hexagonal CsFeCrO4 in P63, #173; DFT (PBE); volume: 18.8 A^3/atom
hexagonal Gd2Mn2I in P63/mmc, #194; PET-OMat, Reuss's bound at 300 K (on a structure that the potential relaxed and DFT didn't); Reuss bulk modulus at room temperature from a machine-learning interatomic potential: 45 GPa
AgNbF6 in R-3; r2SCAN meta-GGA; density ρ: 4.05 g/cm³; E_hull (compound itself excluded from the hull): 5 meV per atom; E_coh: 4.68 eV per atom
Sr2AsF in P4/nmm; r2SCAN meta-GGA; formation energy from the elements: -2.37 eV per atom
monoclinic Ac2CuTcO6 in P21/c, #14, transition: Néel; r²SCAN linear response, Monte Carlo; Néel temperature from linear-response theory: 294 K
triclinic Hg7Ga11Ge7P25 in P1, #1; r2SCAN meta-GGA; formation energy from the elements: -0.22 eV per atom
rhombohedral Ca2Ag6Al11 in R-3m, #166; r2SCAN meta-GGA; density ρ: 4.96 g/cm³; E_coh: 3.38 eV per atom; Fermi-level density of states: 0.24 per eV per atom
tetragonal MnOF in P41212, #92; r²SCAN+U; total magnetic moment per atom: 1.33 μB/atom
ZnBe4S5 in R3m; HSE06 hybrid DFT; total magnetic moment per atom: 0.00 μB/atom
tetragonal lithium tungstate in I-4, #82, spin polarization neglected; DFT (PBE); density ρ: 4.41 g/cm³; E_coh: 5.69 eV per atom
monoclinic Sc2RuGe2 in C2/m, #12; r2SCAN meta-GGA; density ρ: 6.19 g/cm³; E_hull (compound itself excluded from the hull): 40 meV per atom; E_coh: 5.25 eV per atom; Fermi-level density of states: 0.56 per eV per atom
BiInS3 in Pnma; rev-vdW-DF2; density ρ: 5.77 g/cm³
orthorhombic zirconium nitride bromide in Pmmn, #59; r²SCAN+D4; E_exf: 9.8 meV/Å²; EA of the isolated monolayer: 4.48 eV
monoclinic Rb4Co3F12 in C2/m, #12; r²SCAN+U (remark: the magnetic order is undecided); maximum local magnetic moment: 3.07 Bohr magnetons; saturation magnetic polarisation Js: 0.21 T; min(E_non-FM) − EFM: -50 meV per magnetic atom
SiAsH in R3; HSE06 hybrid DFT; calculated bandgap energy: 3.02 eV
BaTaS3 in P63/mmc; DFT (PBE); volume: 23.8 A^3/atom; vs expt.: volume 23.31 Å³/atom (diffraction)
ZrPb2 in P6222; r2SCAN meta-GGA; compression modulus: 80 GPa
Mn2MoF7 in P1; the learned potential PET-OMATPES, at its own relaxed structure and not DFT's; V0 (MLIP-relaxed structure): 15.35 A^3/atom; formation energy from a machine learning potential at its own optimized geometries: -2.706 eV per atom; ML-potential decomposition energy (negative if stable, all structures relaxed with the same potential): 87 meV per atom
hexagonal BaPaNbO6 in P-6c2, #188; HSE06 hybrid DFT; calculated bandgap energy: 4.87 eV
triclinic Mn3S4 in P-1, #2; r2SCAN meta-GGA; calculated bandgap energy: 0.14 eV
hexagonal Zr3Be4Te in P-6m2, #187; r2SCAN meta-GGA; shear modulus: 84.8 GPa; Young's modulus: 204 GPa
tetragonal KHgF3 in P4/mmm, #123; HSE06 hybrid DFT; calculated bandgap energy: 3.32 eV
orthorhombic rubidium tetrachloroferrate(III) in Amm2, #38; r²SCAN+U+rVV10; total magnetic moment per atom: 0.00 μB/atom
potassium red bronze (KMo3O9); r²SCAN+rVV10; density ρ: 4.55 g/cm³; E_coh: 5.62 eV per atom
orthorhombic BaAl3 in Cmcm, #63; r2SCAN meta-GGA; volume: 26.3 A^3/atom
Na2CO3 in P-62m; HSE06 hybrid DFT; volume: 11.1 A^3/atom; vs expt.: Na2CO3 (C2/m): volume 11.52 Å³/atom (diffraction)
triclinic S2O3Cl4 in P-1, #2; r²SCAN+D4; formation energy from the elements: -0.71 eV per atom
Mg7Ag13 in Imm2; r2SCAN meta-GGA; density ρ: 7.26 g/cm³; E_hull (compound itself excluded from the hull): 55 meV per atom; E_coh: 2.57 eV per atom; Fermi-level density of states: 0.29 per eV per atom
orthorhombic chromium(III) oxychloride in Pmmn, #59; DFT (PBE); formation energy from the elements: -1.60 eV per atom; vs expt.: formation enthalpy -139 kcal/mol
Li3VS4 in Pmn21; r2SCAN meta-GGA; density ρ: 2.01 g/cm³; E_hull (compound itself excluded from the hull): 11 meV per atom; E_coh: 3.90 eV per atom
tetragonal Nb2InB2 in P4/mbm, #127; r2SCAN meta-GGA; compression modulus: 193 GPa
hexagonal NiV5N4 in P-6m2, #187; DFT (PBE); compression modulus: 275 GPa